Calculated properties

Calculations on Fe6In2SnPb3 (No. 44) with r²SCAN (remark: not the ground state) yield a mean distance from Pb to its 6 nearest neighbours of 2.807 Å. With HSE, we obtain for the (100) Sr2GaNbO6 surface (No. 87) (slab thickness = 8.3 Å) a calculated band gap of 4.37 eV. When bulk Sr2GaNbO6 (I4/m) is measured, the band gap is 3.8 eV (powder, diffuse reflectance). With rev-vdW-DF2, we obtain for Cr2Rh (No. 227) a density of states within about 0.4 eV of the Fermi level of 0.893 states/eV per atom. Calculations on Sr2GeS4 (No. 70) with PET-OMat-S (machine-learned potential) yield an elastic Debye temperature of 280.9 K.